We ran LDA on tetragonal Mg₂CuAlSe₄ (I-42m) and found that its V/N is 22.9 Å3/atom.

When tetragonal Pd₉AlSn₂ (P4/mmm) is calculated with PBEsol, the V/N is 15.2 Å3/atom.

We ran rVV10 on C4Te6 (P21/c) (at 2 GPa) and found that its V/N is 25.0 Å3/atom.

When tetragonal Y₆Cu₂ZnAg₃ (I4mm) is calculated with HSE06, the V/N is 23.1 Å3/atom.

When rhombohedral CsInS₂ (R-3m) is calculated with LAK, the V/N is 27.9 Å3/atom.

We ran PBEsol on CaCdO2 (P4/mmm) and found that its V/N is 13.3 Å3/atom.

We ran MACE-MPA-0 (machine-learned potential) on BiNbO4 (Cmc21) (+0.75% biaxial strain in the (001) plane) and found that its V/N is 14.7 Å3/atom. In experiments on unstrained BiNbO4 (P-1), the volume is 13.55 Å³/atom (diffraction).

When Ba2ZnUO6 (Fm-3m) is calculated with PBEsol, the V/N is 14.5 Å3/atom.

We ran BEEF-vdW on triclinic C₁₆H₂₂Br₆F₂N₂Sn (P-1) and found that its V/N is 13.7 Å3/atom. Experiment gives it a volume of 12.91 Å³/atom (296 K, diffraction).

When hexagonal YNi₂Mg₃ (P6/mmm) is calculated with optB86b-vdW, the V/N is 18.4 Å3/atom.

We ran LDA on trigonal Hg₅ZnS₄Te₂ (P3m1) and found that its V/N is 26.3 Å3/atom.

When MgWO4 (I41/a) is calculated with HSE06, the V/N is 11.0 Å3/atom. Experimentally, MgWO4 (P2/c) has a volume of 11.00 Å³/atom (diffraction).

We ran PET-OMAD-S (machine-learned potential) on orthorhombic ordered Ga₀.₅Al₀.₅P (Pmm2) and found that its V/N is 20.3 Å3/atom.

When rutile TiO2 (P42/mnm) is calculated with PBEsol, the V/N is 10.4 Å3/atom. In experiments on it, the volume is 10.40 Å³/atom (diffraction).

We ran PBEsol on Pb2HgS3 (Immm) and found that its V/N is 23.9 Å3/atom.

When tetragonal Ba₂Al₂O₅ (P4/mmm) (at 20 GPa) is calculated with PBEsol, the V/N is 11.9 Å3/atom.

We ran r2SCAN on MgV2O6 (C2/m) (remark: doubtful: this method may have relaxed the cell to another structure than the given one) and found that its V/N is 13.0 Å3/atom. Experiment gives it a volume of 11.28 Å³/atom (diffraction).

When orthorhombic AgTlMnTe₂ (F222) (at 2 GPa) is calculated with MACE-MPA-0 (machine-learned potential), the V/N is 27.5 Å3/atom.

We ran WC on La2MoO6 (I-42m) and found that its V/N is 16.2 Å3/atom. As measured, La2MoO6 (I-42m) has a volume of 14.85 Å³/atom (diffraction).

When tetragonal Ti₃Ru₂Fe (P4/mmm) (at 12 GPa) is calculated with PBEsol, the V/N is 13.0 Å3/atom.

We ran PET-MAD-S 1.6 (machine-learned potential) on orthorhombic TiNbRu₃Al₃ (Pmm2) and found that its V/N is 14.7 Å3/atom.

When monoclinic InGa₂Te₃ (C2/m) is calculated with PBEsol+D3(BJ), the V/N is 29.8 Å3/atom.

We ran MACE-MPA-0 (machine-learned potential) on tetragonal Mn₁₄CrCo (P4/mmm) (at 8 GPa) and found that its V/N is 10.7 Å3/atom.

We ran MACE-MPA-0 (machine-learned potential) on orthorhombic ZrNbFe₂P₂ (Pmn2₁) and found that its V/N is 13.4 Å3/atom.

We ran BEEF-vdW on TlSe-type In₀.₅Ga₀.₅Se (I4/mcm) (ε_[110] = +1.6%, uniaxial) and found that its V/N is 28.0 Å3/atom.

When rhombohedral Sn₇S₂Se₂Te₃ (R-3m) (+1.2% biaxial strain parallel to (0001)) is calculated with SG4, the V/N is 27.2 Å3/atom.

We ran PET-MAD-S 1.6 (machine-learned potential) on orthorhombic W₄VB₆ (Cmmm) and found that its V/N is 9.7 Å3/atom.

We ran PET-OMat-S (machine-learned potential) on orthorhombic cobalt disilicide (CoSi₂) (Pnnm) and found that its V/N is 13.2 Å3/atom. In experiments on CoSi2 (Fm-3m), the volume is 12.87 Å³/atom (diffraction).

When tetragonal Ba₂AlO₄ (I4/mmm) is calculated with r2SCAN, the V/N is 14.6 Å3/atom.

We ran HSE06 on elemental bismuth-IV (Cmce) (-0.75% biaxial strain parallel to (010)) and found that its V/N is 31.4 Å3/atom. Experimentally, unstrained Bi (R-3m) has a volume of 34.99 Å³/atom (4 K, diffraction).

When Ge5C3 (P-43m) is calculated with LDA, the V/N is 14.3 Å3/atom.

When tetragonal Mg₃Y₄Ag (P4/mmm) is calculated with r2SCAN, the V/N is 26.6 Å3/atom.